Computed values

Compound & Space group & Case & Functional & Remark & Result & experiment \\
\hline
Suzuki-type MgLi$_{6}$Cl$_{8}$ & - & - & PET-MAD-S 1.6 (machine-learned potential) & - & bulk modulus 31 GPa & - \\
triclinic NbNaOH$_{3}$ & No. 2 & - & WC & - & calculated band gap 0.00 eV & - \\
tetragonal Al$_{2}$Ru & No. 139 & - & LDA & - & formation energy -0.66 eV/atom & - \\
ScGaN2 & P3m1 & - & LDA & - & elastic constant C33 202.8 GPa; elastic constant C44 54.74 GPa; Poisson's ratio (Hill average) 0.341; longitudinal speed of sound in a polycrystal 7.215 km/s; transverse speed of sound in a polycrystal 3.541 km/s; elastic Debye temperature 510.7 K & - \\
tetragonal RuTiSr$_{2}$O$_{6}$ & No. 127 & (001) plane strained biaxially by +2% & WC & - & net magnetic moment 0.17 μB/atom & - \\
Sc3In2BN6 & P3m1 & - & PET-OMAD-S (machine-learned potential) & - & formation energy -0.70 eV/atom & - \\
ThAu2Al2 & P4/nmm & - & optB86b-vdW & - & density of states within about 0.2 eV of the Fermi level 0.410 states/eV per atom & - \\
monoclinic lithium chromium oxide (LiCrO$_{2}$) & No. 12 & - & LDA & - & mean distance from the Li site to its 6 nearest neighbours 2.056 Å & - \\
trigonal AlScLaN$_{3}$ & No. 156 & - & PBEsol & - & calculated band gap 0.00 eV & - \\
WMoSSe3 & P3m1 & - & PBE & - & hole mass (harmonic mean over directions) 0.915 m_e & - \\
tetragonal WHfO$_{4}$ & No. 123 & - & PBEsol & - & lattice constant a 3.540 Å; lattice constant c 4.867 Å; density 11.61 g/cm³; mean distance to the nearest neighbour 2.131 Å; shortest distance from Hf to its first shell of neighbours 2.175 Å; longest distance from Hf to its first shell of neighbours 2.175 Å & - \\
rhombohedral Ga$_{2}$In$_{2}$Sb$_{3}$F$_{3}$ & No. 146 & - & PET-MAD-S 1.6 (machine-learned potential) & - & formation energy -0.93 eV/atom & - \\
Sc2GeSiO7 & Cm & +1.6% biaxial strain in the (001) plane & r2SCAN+rVV10 & doubtful & hole mass (harmonic mean over directions) 2.410 m_e & - \\
monoclinic AlGa$_{3}$P$_{3}$As & No. 8 & (001) plane strained biaxially by +1.5% & GFN1-xTB (tight binding) & - & volume 22.8 Å³/atom & - \\
orthorhombic disilicon dinitride oxide (Si$_{2}$N$_{2}$O) & No. 36 & (100) plane strained biaxially by +2% & PBEsol & - & lattice constant a 8.848 Å; lattice constant b 5.631 Å; lattice constant c 4.965 Å; density 2.690 g/cm³; mean distance to the nearest neighbour 1.676 Å; shortest distance from O to its first shell of neighbours 1.631 Å & Si2N2O (Cmc21): a = 8.872, b = 5.492, c = 4.849 Å (diffraction, on the paper's own axes); unstrained Si2N2O (sinoite, Cmc21): density = 2.84 g/cm³ \\
cubic sodium selenoantimonate & - & - & PBEsol & without LO-TO splitting & highest zone-center phonon frequency 246 cm-1 & - \\